{"compound": "Co2NiPdSi3Ge", "space_group": "Pm, No. 6", "system": "1 + 1 superlattice", "method": "GGA-PBE", "ΔHf [eV per atom]": -0.44}
{"compound": "Mn2CoNiSi2", "space_group": "P-3m1", "system": "2 + 2 superlattice", "method": "RPBE", "remark": "doubtful: it includes the strain energy of another functional's geometry", "ΔHf [eV per atom]": -0.36}
{"compound": "Y2Au2SnGe", "space_group": "P3m1, No. 156", "system": "1 + 1 superlattice", "method": "GGA-PBEsol", "remark": "doubtful: it includes the strain energy of another functional's geometry", "ΔHf [eV per atom]": -0.88}
{"compound": "TaMoS4", "space_group": "P-6m2, No. 187", "method": "SCAN", "remark": "doubtful: it includes the strain energy of another functional's geometry", "ΔHf [eV per atom]": -1.06}
{"compound": "PdFePtNi", "space_group": "Pmmm, No. 47", "method": "GGA-PBE", "ΔHf [eV per atom]": -0.14}
{"compound": "SnBiSbS4", "system": "isolated sheet", "method": "SevenNet-l3i5 (machine-learned potential)", "remark": "doubtful: it includes the strain energy of another functional's geometry", "ΔHf [eV per atom]": -0.32}
{"compound": "CdMg3S4", "space_group": "Cm, No. 8", "method": "GGA-PBEsol", "ΔHf [eV per atom]": -1.22}
{"compound": "Ga3AlSb2As2", "space_group": "Amm2", "system": "1 + 1 superlattice", "method": "GGA-PBEsol", "ΔHf [eV per atom]": -0.19}
{"compound": "Ti2MoWC2", "space_group": "P3m1, No. 156", "system": "1 + 1 superlattice", "method": "MACE-MPA-0 (machine-learned potential)", "ΔHf [eV per atom]": -0.50}
{"compound": "BNbO4", "space_group": "I41/amd, No. 141", "method": "SevenNet-0 (machine-learned potential)", "ΔHf [eV per atom]": -2.52}
{"compound": "In4AlGaSb6", "space_group": "P3m1, No. 156", "system": "1 + 1 superlattice", "method": "GGA-PBE", "ΔHf [eV per atom]": -0.12}
{"compound": "NiPtFe2", "space_group": "P4/mmm", "system": "2 + 2 superlattice", "method": "GGA-PBE", "remark": "doubtful", "ΔHf [eV per atom]": -0.12}
{"compound": "Mg3As2 (trimagnesium diarsenide)", "space_group": "Pn-3m, No. 224", "method": "MACE-MPA-0+D3(BJ) (machine-learned potential)", "ΔHf [eV per atom]": -0.45, "lab value": "Mg3As2 (phase not stated): formation enthalpy = -440 kJ/mol, or -0.91 eV/atom (298 K, Knudsen effusion mass spectrometry)"}
{"compound": "LaCuSn", "space_group": "P63/mmc, No. 194", "method": "GGA-PBE", "remark": "doubtful: it includes the strain energy of another functional's geometry", "ΔHf [eV per atom]": -0.58}
{"compound": "YTaO4", "space_group": "I-4m2", "method": "GGA-PBE", "ΔHf [eV per atom]": -3.23, "lab value": "YTaO4 (M' monoclinic, P2/c): formation enthalpy = -2067 kJ/mol (powder, 298 K, oxide melt solution calorimetry with literature oxide enthalpies)"}
{"compound": "Cd2ZnHgS2Se2", "space_group": "Pm, No. 6", "system": "1 + 1 superlattice", "method": "PET-OMat-S (machine-learned potential)", "ΔHf [eV per atom]": -0.51}